Computed values

NiCu2Zn (P4/mmm) by DFT-r2SCAN -> B0 167 GPa
BCuLi2N2 (No. 136) by r²SCAN+rVV10 -> B0 105 GPa
P2Si2Ti5 (No. 64) by DFT-PBEsol -> B0 159 GPa
tungsten diselenide (No. 12) by r²SCAN+rVV10 -> B0 50 GPa; vs measured: WSe2 (P63/mmc): bulk modulus = 72 GPa
rucklidgeite (Bi2PbTe4) (No. 166) by r²SCAN+rVV10 -> B0 33 GPa; vs measured: bulk modulus = 41.5 GPa (powder, synchrotron X-ray diffraction in a diamond anvil cell)
Mg2ZnO3 (P-3m1) by DFT-r2SCAN -> B0 175 GPa
lithium manganese oxide (Li2Mn5O10) (No. 2) by r²SCAN+U -> B0 114 GPa
Ca3F4S8Sb4Sr (No. 1) by r²SCAN+rVV10 -> B0 32 GPa